Calculated properties

Crystal & Symmetry & System & Functional & Remark & Result & experiment \\
\hline
Ca$_2$Rh$_3$Ni & R$\bar{3}$m & +2% [1$\bar{1}$00] uniaxial strain, lateral dimensions fixed & GGA-PBEsol & - & density of states within about 0.2 eV of the Fermi level 0.920 states/eV per atom; energy relative to the unstrained cell 4.344 meV/atom; uniaxial stress, positive in tension 4.105 GPa & - \\
LiRhS$_2$ & P$\bar{3}$m1 & - & WC & - & calculated band gap 0.78 eV & - \\
orthorhombic Zn$_2$Cs & Imma, #74 & - & r²SCAN & - & density of states within about 0.2 eV of the Fermi level 0.485 states/eV per atom & - \\
Zn$_2$SSe & R3m & (0001)-plane biaxial strain: -1% & r²SCAN-L & - & calculated band gap 1.76 eV & - \\
Ca8SnGeP2 & I4/mmm & at 2 GPa & GGA-PBEsol & - & lowest optical phonon at the zone centre (negative if imaginary) 85.07 cm⁻¹ & - \\
LiGaS2 & I-42d & - & GGA-PBEsol & - & lowest optical phonon at the zone centre (negative if imaginary) 108.8 cm⁻¹; mean electronic relative permittivity 5.040; long-wavelength refractive index (mean over directions) 2.245; birefringence (extraordinary less ordinary index) 0.072 & - \\
Cd$_3$HgSTe$_3$ & Pm & at 3 GPa & r²SCAN & - & calculated smallest direct gap 0.633 eV & - \\
BaMn2Bi2 & I4/mmm & - & GGA-PBEsol & doubtful: the gap is so narrow that the bands may be crossed or inverted & calculated smallest direct gap 0.216 eV & - \\
MnP-type platinum monogermanide & Pnma & - & rSCAN & - & density of states within about 0.4 eV of the Fermi level 0.259 states/eV per atom & - \\
CdHgZnS$_3$ & Pmm2 & - & PET-OMat-S (machine-learned potential) & - & formation energy -0.52 eV per atom & - \\
CaPd5 & P6/mmm & - & PET-OMAD-S (machine-learned potential) & - & volume 17.5 Å³ per atom & volume 16.15 Å³/atom (diffraction) \\
K$_3$Ag$_3$Sb$_2$ & R$\bar{3}$m & - & r²SCAN+D3(BJ) & - & formation energy -0.41 eV per atom & - \\
WFe3Si2 & P4/mmm & - & WC & - & density of states within about 0.2 eV of the Fermi level 0.545 states/eV per atom & - \\
Pb$_2$Be$_4$S$_3$Se$_3$ & P3m1 & - & HSE06 & - & calculated band gap 0.00 eV & - \\
Ti$_6$O & P$\bar{3}$1m & uniaxially strained by -2% along [11$\bar{2}$0] & HSE06 & - & lowest optical phonon at the zone centre (negative if imaginary) 173.2 cm⁻¹ & - \\
InAl$_4$P$_4$Sb & R3m & uniaxially strained by +1.5% along [11$\bar{2}$0] & r²SCAN & - & lattice constant a 4.029 Å; lattice constant c 49.30 Å; density 3.334 g/cm³; mean distance to the nearest neighbour 2.403 Å; shortest distance from P to its first shell of neighbours 2.356 Å; longest distance from P to its first shell of neighbours 2.519 Å & - \\
Be4SO7 & F-43m & - & LDA & - & volume 7.7 Å³ per atom & - \\
SrCaLa2Au & P4/mmm & - & vdW-DF-cx & doubtful: it includes the strain energy of another functional's geometry & formation energy -0.10 eV per atom & - \\
LuCuO$_2$ & P6$_3$/mmc & - & GGA-PBEsol & - & mean electron effective mass 0.65 electron masses & - \\
18R-zinc(II) sulfide & - & - & r²SCAN & - & static dielectric constant 8.5 & ZnS (phase not stated): static permittivity 8.3 (300 K) \\
RuIr$_3$ & Pmmm & - & HSE06 & - & density of states within about 0.2 eV of the Fermi level 0.704 states/eV per atom; mean Fermi velocity 6.878 10⁵ m/s & - \\
Ba$_4$O$_3$ & P$\bar{4}$3m & - & HSE06 & - & formation energy -2.12 eV per atom & - \\
NiCu$_4$ & I4/m & - & HSE03 & - & density of states within about 0.2 eV of the Fermi level 0.309 states/eV per atom & - \\
IrNiSi & P4$_2$/mmc & - & MACE-MPA-0 (machine-learned potential) & - & shear modulus (Hill average) 67.89 GPa; Young's modulus (Hill average) 182.2 GPa; elastic constant C11 267.5 GPa; elastic constant C12 159.6 GPa; elastic constant C13 137.2 GPa; elastic constant C33 326.9 GPa & - \\